First-principles data

| Compound | Symmetry | System | Functional | Remark | Result | measured |
|---|---|---|---|---|---|---|
| Hf4N3 | R3m | (10-11) surface | RPBE | - | adsorption energy of H by RPBE -1.27 eV | - |
| rock-salt TaC | Fm-3m | - | r²SCAN | - | density 14.43 g/cm³; energy above competing phases -30 meV/atom; cohesive energy 8.44 eV/atom; states at Fermi level 0.30 per eV per atom | density 14.5 g/cm³ (fcc), cohesive energy 8.51 eV per atom (cubic, atomization energy from thermochemical data at 298 K) |
| FeNi12OsZn2 | P4/mmm, tetragonal | - | r²SCAN | - | energy above competing phases 38 meV/atom; states at Fermi level 0.67 per eV per atom | - |
| CsHf2Zr2N5 | R-3m, rhombohedral | - | r²SCAN | - | volume 14.0 Å³ per atom | - |
| Rb3AlO3 | P2_1/c, monoclinic | - | G0W0 with spin-orbit coupling | - | calculated band gap 4.87 eV | - |
| PbBi2O4 | C2, monoclinic | - | optB86b-vdW | - | magnetic moment 0.00 μB per atom | - |
| Cs2GeSe3 | C2/m, monoclinic | - | an optimally tuned hybrid with spin-orbit coupling | - | calculated band gap 3.68 eV | - |
| Sr2CuScO3Se | P4/nmm, tetragonal | - | r²SCAN | - | energy above competing phases -2 meV/atom | - |
| LiInTe2 | I-42d | (110) surface, against: water | HSE06, as a correction to r2SCAN+rVV10 | - | ionisation energy by HSE06 6.01 eV; electron affinity by HSE06 3.54 eV | - |
| Dy2O3 | R-3m, rhombohedral | - | r²SCAN | 4f levels left out | calculated band gap 3.89 eV | Dy2O3 (Ia-3): band gap 4.9 eV (optical edge) |
| NaBiS2 | P4_12_12, tetragonal | - | HSE06 with spin-orbit coupling | - | calculated band gap 0.85 eV | NaBiS2 (alloy, Fm-3m): band gap 1.4 eV (nanostructure, optical absorption) |
| LiSr3GaAs2S2 | P2/m | - | r²SCAN | - | shear modulus 36 GPa; Young's modulus 87 GPa | - |
| GdAg8Hg16B7Se32 | P-4 | - | HSE06 | - | calculated band gap 0.82 eV | - |
| Fe13O20 | I4_1/a, tetragonal | - | r2SCAN+U | - | largest atomic moment 3.85 μB; magnetisation 0.45 T; size of the spin polarisation at Fermi level 100 %; lead of parallel spins over the best other order -268.1 meV per magnetic atom | - |
| NaLi2Sb | Fm-3m, cubic | - | r2SCAN+rVV10 | - | density 3.39 g/cm³; energy above competing phases -17 meV/atom; cohesive energy 2.49 eV/atom | - |
| Ni4As3P2 | P-6m2, hexagonal | (10-15) surface, spin polarization neglected | r²SCAN | - | surface energy 1.01 J/m² | - |